Calculated properties

At the an estimate of Ce³⁺'s light (r²SCAN+U ΔSCF and a learned potential's force constants, scaled to measurement) level, Ba2Ca2(PO4)2(SeO3) (P21/c) (site: Ba2) (remark: in a strongly distorted host) shows an estimated Eem (Ce³⁺, 5d→4f) of 3.63 eV.
At the DFT-r2SCAN level, MgCoNi(011) surface (Amm2) shows an E_surf of 1.61 J m⁻².
At the r²SCAN+rVV10 level, a neutral S vacancy in Ag2MgSiS4 (I-42m) shows a vacancy-induced change in total magnetic moment of 0.00 μB.
At the DFT-HSE06 level, P4Se4 (P21/c) shows a calculated Eg of 1.99 eV.
According to DFT-r2SCAN, KTb2CuS4(130) surface (Cmcm) (remark: may be polar) has an E_surf of 0.73 J m⁻².
At the r²SCANh level, Sr23LuSn4O32 (Cmmm) shows a calculated Eg of 0.00 eV.
At the the study of adsorption in HSE06 (starting from r²SCAN's structures) level, Zr3Si(110) surface (P42/n) shows an Ead of H using HSE06 of -1.18 eV, an Ead of N using HSE06 of -3.01 eV and a HSE06 adsorption energy difference ΔE_H* − ΔE_N* of 1.83 eV.
At the DFT-r2SCAN level, Mn2Fe7 (P-3m1) shows a net magnetic moment μ of 2.89 μ_B/atom.